Computed values

When neutral antisite C on the Si sublattice (site 4 of 6) in Si$_{2}$GeC (P1) (36 atoms per supercell) is calculated with PW91, the density of states within about 0.4 eV of the Fermi energy is 0.077 states/eV per atom.
We ran TASK on a neutral missing S atom (site 2 of 4) in ordered Sn$_{0.25}$Ge$_{0.75}$S (Pm) (32 atoms per supercell) and found that its calculated largest gap near E$_{F}$ is 0.666 eV and its calculated energy gap between occupied and unoccupied states is 0.666 eV. Experimentally, Sn0.25Ge0.75S (Pnma) has a band gap of 1.4 eV (nanostructure, diffuse reflectance).
When an O-on-N substitution in delta′-NbN (P6$_{3}$/mmc) (substituted fraction x = 1/18) is calculated with SevenNet-0 (machine-learned potential), the energy of substitution is -1.09 eV.
When ordered Ge$_{0.5}$SiSn$_{0.5}$C (P3m1) is calculated with DFT-LDA, the calculated VBM–CBM gap is 0.00 eV.
We ran HSE on GeSb$_{2}$STe$_{3}$ (R3m) (remark: doubtful: the step to a band edge, which was taken from another method's bands, may not hold here) and found that its calculated VBM–CBM gap is 0.23 eV.
We ran GGA-PBEsol on NaAs (P2$_{1}$2$_{1}$2$_{1}$) and found that its V/N is 24.0 Å3/atom.
We ran r²SCAN on a sheet of ZrTe5 (Cmcm) (1 layer) and found that its electron work function is 4.40 eV.
When NiSeS (P2$_{1}$/c) is calculated with GGA-PBEsol, the enthalpy of formation is -0.31 eV/atom.